zirconium titanate (P2<sub>1</sub>) by HSE06 => calculated direct band gap 4.148 eV; vs observed: ZrTiO4 (alloy, Pbcn): band gap = 3.65 eV (diffuse reflectance at room temperature)
Ce2NAs (R-3m), (11-20) surface, 5.6 Å film by r2SCAN (remark: doubtful) => density of states N(E) averaged over approximately E<sub>F</sub> ± 0.2 eV 2.527 states/eV per atom
GaAlO3 (R32), Ge substituting for Ga, 1 in 8 by PBEsol => unit-cell edge length a 4.915 angstrom, lattice parameter c 13.27 angstrom, mean distance between the dopant and its 6 nearest neighbours 2.072 angstrom, atomic volume change ΔΩ/Ω<sub>0</sub> 1.186 %
silver gallium oxide(11-20) surface (P3m1), 4.7 Å thick layer by PBEsol => mean NN distance 1.917 angstrom, slab thickness d between the centres of the outermost atoms 4.076 angstrom, shortest interatomic contact 1.774 angstrom
In2SeS (R3m), sheet, 3 layers by r2SCAN+D4 (remark: doubtful) => VBM depth below vacuum 6.06 eV
TiTa<sub>2</sub>Ge<sub>2</sub>Si<sub>4</sub>(001) surface (C222), 20.1 Å thick layer by PBE => mean NN distance 2.595 angstrom, slab thickness d between the centres of the outermost atoms 18.05 angstrom, shortest interatomic contact 2.573 angstrom
LiAuCuIn (F-43m) by PBEsol => unit-cell edge length a 6.238 angstrom
Al<sub>2</sub>GaPAs<sub>2</sub>(100) surface (Imm2), 8.0 Å thick layer by HSE06 => E<sub>vac</sub> − E<sub>CBM</sub> 3.89 eV
Ti<sub>6</sub>CN<sub>5</sub> (Cmmm), point defect V<sub>Ti</sub>[0] (site 4 of 4), 24-site supercell by PBE => density of states N(E) averaged over approximately E<sub>F</sub> ± 0.4 eV 0.304 states/eV per atom
Sn<sub>2</sub>ZrSe<sub>5</sub>S, 2D form by HSE03 (remark: doubtful: it includes the strain energy of another functional's geometry) => mixing energy relative to isostructural ZrSn<sub>2</sub>S<sub>6</sub> and ZrSn<sub>2</sub>Se<sub>6</sub> sheets -9.707 meV/atom
iron nickel sulfide (Fe<sub>3</sub>NiS<sub>4</sub>), 2D form by PBE (remark: doubtful) => mean NN distance 2.169 angstrom, out-of-plane distance between the outermost atoms 2.495 angstrom, unit-cell edge length a 5.093 angstrom, average nearest-neighbor distance around Fe (CN = 4) 2.176 angstrom, average nearest-neighbor distance around Ni (CN = 4) 2.235 angstrom
rubidium tetrachloroplatinate (P4/mmm), point defect Au<sub>Pt</sub>, 1/4 substitution by r2SCAN => net μ<sub>spin</sub> per cell 0.999 Bohr magnetons, largest single-site spin moment (m<sub>max</sub>) 0.432 Bohr magnetons
SiGe (P3m1), neutral H interstitial, 32-atom cell, Ge-rich by rSCAN (remark: doubtful: it includes the strain energy of another functional's geometry) => formation energy 1.77 eV
TiMo2ReS8 (Pmm2), Se substituting for S (next to 2 Mo and 1 Ti), 1 in 16 by PBE => density of states N(E) averaged over approximately E<sub>F</sub> ± 0.4 eV 0.445 states/eV per atom
CdSnSbBi (R3m), point defect Al<sub>Cd</sub>, 25% Al doping by PBEsol => density of states N(E) averaged over approximately E<sub>F</sub> ± 0.4 eV 0.212 states/eV per atom
SiGe<sub>3</sub> (Cmcm) by r2SCAN => unit-cell edge length a 7.930 angstrom, cell length b 11.21 angstrom, lattice parameter c 3.966 angstrom, density ρ 4.634 g/cm³, mean NN distance 2.402 angstrom, average nearest-neighbor distance around Si (CN = 4) 2.404 angstrom
Cd2SeTe (R3m), N substituting for Se, 14.3% N by PBEsol => unit-cell edge length a 4.356 angstrom, lattice parameter c 21.80 angstrom, mean distance between the dopant and its 4 nearest neighbours 2.165 angstrom, atomic volume change ΔΩ/Ω<sub>0</sub> -4.393 %
alpha-platinum dioxide (P-3m1), 2D form, 2 layers thick by LDA (VWN) => direction-averaged hole mass m<sub>h</sub> (harmonic mean) 2.144 m_0
bulk Janus 2H-MoSSe by HSE06 => calculated widest gap in the density of states around E<sub>F</sub> 1.335 eV, calculated E<sub>LUMO</sub> − E<sub>HOMO</sub> 1.335 eV; vs observed: MoSSe (P3m1): optical gap = 1.78 eV (film, 1 layer, 0 K, photoluminescence of the neutral exciton)
scheelite-type PbWO4 (I41/a) by r2SCAN (remark: doubtful: it includes the strain energy of another functional's geometry) => formation energy per atom -2.09 eV per atom; vs observed: formation enthalpy = -1121 kJ/mol (298 K, Kubaschewski's thermochemical tables)
magnesium cadmium zinc oxide (Mg<sub>2</sub>CdZnO<sub>4</sub>) (P3m1), (11-20) surface, 8.2 Å thick layer by LDA => mean NN distance 1.932 angstrom, slab thickness d between the centres of the outermost atoms 7.192 angstrom, shortest interatomic contact 1.831 angstrom
SnGeSSe (P2<sub>1</sub>/m) by GLLB-SC => conduction-band effective mass 0.23 m_0
La3Sc2InN6 (P3m1), neutral N vacancy (site 1 of 6), 36-atom cell, from the pure elements by PBE => formation energy 0.89 eV
sodium magnesium vanadium oxide (NaMgVO<sub>4</sub>) (Cmcm) by rSCAN => direction-averaged hole mass m<sub>h</sub> (harmonic mean) 2.574 m_0
Sb<sub>4</sub>SSe<sub>2</sub>Te<sub>3</sub>, point defect V<sub>Se</sub>[0] (3-fold site) in a sheet, 20-site supercell by HSE06@PBE => calculated widest gap in the density of states around E<sub>F</sub> 0.385 eV, calculated E<sub>LUMO</sub> − E<sub>HOMO</sub> 0.293 eV
zinc-blende AlAs (F-43m), (110) surface, 14.1 Å film by r2SCAN => VBM depth below vacuum 5.63 eV; vs observed: AlAs (F-43m): ionisation energy = 6 eV
NbBiCl (P3m1), sheet, 3 layers by PBEsol => density of states N(E) averaged over approximately E<sub>F</sub> ± 0.2 eV 0.551 states/eV per atom
titanium aluminum carbide 312 (P6<sub>3</sub>/mmc) by revPBE (remark: doubtful: the average over energy may be far from the value at the Fermi level itself, and can even change the other way) => density of states N(E) averaged over approximately E<sub>F</sub> ± 0.4 eV 0.318 states/eV per atom
CuBiSeO(100) surface (P4/nmm), 7.9 Å thick layer by PET-OMAD-S (machine-learned potential) => surface formation energy 0.53 J/m^2
VAsO5 (Pmn21), sheet, 2 layers by PBE+D3(BJ) => VBM depth below vacuum 8.47 eV
titanium molybdenum cobalt silicide (TiMoCo<sub>2</sub>Si<sub>2</sub>) (Pmn2<sub>1</sub>), (100) surface, 7.2 Å thick layer by r2SCAN => density of states N(E) averaged over approximately E<sub>F</sub> ± 0.2 eV 0.866 states/eV per atom
lithium indium oxide (P4/nmm), point defect In<sub>Li</sub>[0], +1.5% biaxial epitaxial strain on (001) (ordered-phase indexing), 32-atom simulation cell, elemental phases as reference by MACE-MPA-0+D3(BJ) (machine-learned potential) => formation energy 2.26 eV